Computed values

Within GFN1-xTB (tight binding), 413 MAX phase Ti₄AlN₃ ((0001) plane strained biaxially by +2%) (remark: without LO-TO splitting) is found to have a highest zone-center phonon of 468 cm-1. Experiment gives unstrained Ti4AlN3 (P63/mmc) a highest zone-centre phonon of 592 cm⁻¹ (300 K, Raman scattering).

Within PBE, YHF₂ (P4/mmm) (remark: without LO-TO splitting) is found to have a highest zone-center phonon of 1346 cm-1.

Within SevenNet-l3i5 (machine-learned potential), ordered MgSn₀.₅Ge₀.₅O₃ (R3) (remark: without LO-TO splitting) is found to have a highest zone-center phonon of 637 cm-1.

LaTiAl2O6 (R32) was studied in MACE-MPA-0 (machine-learned potential) (remark: without LO-TO splitting), where its highest zone-center phonon equals 770 cm-1.

ordered In₀.₅Ga₀.₂₅Al₀.₂₅N (I4̄) ((001) plane strained biaxially by +3%) was studied in PBEsol (remark: without LO-TO splitting), where its highest zone-center phonon equals 646 cm-1.

Within CHGNet 0.3.0 (machine-learned potential), 1T-palladium ditelluride (ε_biax = +3.6% in the (0001) plane, all other strains zero) (remark: without LO-TO splitting) is found to have a highest zone-center phonon of 138 cm-1.

ordered Mg₀.₈Cd₀.₂Te (R3m) was studied in MACE-MPA-0 (machine-learned potential) (remark: without LO-TO splitting), where its highest zone-center phonon equals 249 cm-1.

ε-FeSi (P213) (-4.5% uniaxial strain along [111]) was studied in SevenNet-0 (machine-learned potential) (remark: without LO-TO splitting), where its highest zone-center phonon equals 426 cm-1. Experiment gives unstrained FeSi (cubic B20, P213) a highest zone-centre phonon of 454 cm⁻¹ (single crystal, 4 K, far-infrared reflectivity).